Formula & Space group & Method & Remark & ΔE$_{f}$ [eV per atom] & experimental value \\
\hline
TiFePd$_{2}$ & I4/mmm, tetragonal & DFT (LDA) & - & -0.4 & - \\
Co$_{2}$Pt$_{2}$NiAl & C2/m, monoclinic & PET-OMat-S (machine-learned potential) & - & -0.3 & - \\
TiTa$_{2}$Mo & Immm, orthorhombic & DFT-PBEsol & - & -0.1 & - \\
Sr$_{2}$Rh$_{2}$Pt & Immm, orthorhombic & PET-OMat-S (machine-learned potential) & - & -0.4 & - \\
CsHI2 & I4/mcm & DFT-HSE06 & - & -0.9 & - \\
1T-GeS2 & P-3m1 & r²SCAN+D3(BJ) & - & -0.4 & GeS2 (P21/c): formation enthalpy -125 kJ/mol (at 298 K, by fluorine bomb calorimetry) \\
PtTa$_{2}$S$_{2}$Se$_{4}$ & P3m1, trigonal & RPA@r²SCAN & - & -0.5 & - \\
Nb$_{10}$Ge$_{7}$ & P$\bar{3}$1m, trigonal & optB86b-vdW & doubtful: it includes the strain energy of another functional's geometry & -0.5 & - \\
Pb2GeSiP4 & I-4 & SCAN+rVV10 & - & 0.1 & - \\
SrK$_{6}$F$_{8}$ & R$\bar{3}$, rhombohedral & LAK & doubtful: it includes the strain energy of another functional's geometry & -3.2 & - \\
AlB6P7 & R3 & SCAN & doubtful: it includes the strain energy of another functional's geometry & -0.4 & - \\
Sc$_{3}$Hf$_{2}$TiIr$_{6}$ & Cmmm, orthorhombic & DFT-r2SCAN & - & -1.0 & - \\
Au4Li4Ge & I4/mmm & DFT (LDA) & - & -0.4 & - \\
perovskite LuGaO$_{3}$ & Pnma, orthorhombic & SevenNet-l3i5 (machine-learned potential) & - & -2.7 & - \\
NiPd$_{5}$In$_{4}$ & C2/m, monoclinic & optB88-vdW & doubtful: it includes the strain energy of another functional's geometry & -0.3 & - \\
BaTeSe$_{2}$ & P4mm, tetragonal & PET-OMat-S (machine-learned potential) & - & -1.0 & - \\